Computed values

AlGaPAs [I212121] | GFN1-xTB (tight binding) | V/N: 22.2 Å3/atom
monoclinic NiAu<sub>3</sub> [C2/m, No. 12] | PET-OMat-S (machine-learned potential) | V/N: 16.3 Å3/atom
trigonal TiCr<sub>2</sub>Mo<sub>3</sub>N<sub>6</sub> [P-31m, No. 162] | GGA-PBE | V/N: 9.4 Å3/atom
LaGeSi [I-4m2] | SevenNet-l3i5 (machine-learned potential) | V/N: 23.1 Å3/atom
AlSb | PET-OMAD-S (machine-learned potential) | V/N: 29.2 Å3/atom [experiment: volume 28.86 Å³/atom (diffraction)]
tetragonal CuSe [P4/nmm, No. 129] | PBE+D3(BJ) | V/N: 18.0 Å3/atom [experiment: CuSe (P63/mmc): volume 19.31 Å³/atom (diffraction)]
Ti2SnGeO8 [P-1] | rigid-ion Morse (force field) | V/N: 10.5 Å3/atom
HfSn3Se8 [P2/m] | PBE+D3(BJ) | V/N: 25.4 Å3/atom
orthorhombic MgCd<sub>2</sub>Pb<sub>3</sub>O<sub>6</sub> [Imm2, No. 44] | rVV10 | V/N: 18.4 Å3/atom
rhombohedral InSbTe<sub>3</sub> [R3m, No. 160] | PBE+D3(BJ) | V/N: 30.5 Å3/atom
LiBGeO4 [I-4] | SevenNet-0+D3(BJ) (machine-learned potential) | V/N: 10.1 Å3/atom [experiment: volume 9.99 Å³/atom (diffraction)]
orthorhombic Si<sub>2</sub>CGe [Pmn2<sub>1</sub>, No. 31] | DFT-LDA | V/N: 14.5 Å3/atom
Ti2HfCN2 [Imm2] | PET-MAD-S 1.6 (machine-learned potential) | V/N: 10.6 Å3/atom
B1 TlCl | GGA-PBEsol | V/N: 31.5 Å3/atom [experiment: TlCl (Pm-3m): volume 29.68 Å³/atom (diffraction)]
NiAs-type CrTe [P63/mmc] | PET-OMat-S (machine-learned potential) | V/N: 23.3 Å3/atom [experiment: volume 21.31 Å³/atom (diffraction)]
monoclinic OsRuP<sub>4</sub> [P2<sub>1</sub>/c, No. 14] | GGA-PBEsol | V/N: 14.4 Å3/atom
WC-type TaN | r²SCAN | V/N: 10.8 Å3/atom [experiment: volume 10.78 Å³/atom (diffraction)]
monoclinic Cu<sub>2</sub>SnS<sub>3</sub> | PET-OMAD-S (machine-learned potential) | V/N: 19.5 Å3/atom [experiment: volume 20.11 Å³/atom (diffraction)]
GeSi4C [Imm2] | GGA-PBEsol | V/N: 16.7 Å3/atom
monoclinic WMoC [P2<sub>1</sub>/c, No. 14] | PET-MAD-S 1.6 (machine-learned potential) | V/N: 12.4 Å3/atom
orthorhombic Cs<sub>2</sub>PbCdBrCl<sub>5</sub> [Pmmm, No. 47] | SevenNet-0 (machine-learned potential) | V/N: 34.9 Å3/atom
trigonal WSSe [P-3m1, No. 164] | PBE+D3(BJ) | V/N: 18.6 Å3/atom
monoclinic LuZrPtAu<sub>3</sub> [Cm, No. 8] | SevenNet-l3i5 (machine-learned potential) | V/N: 19.5 Å3/atom
GeS [R3m] | GGA-PBE | V/N: 21.0 Å3/atom [experiment: GeS (Pnma): volume 20.48 Å³/atom (diffraction)]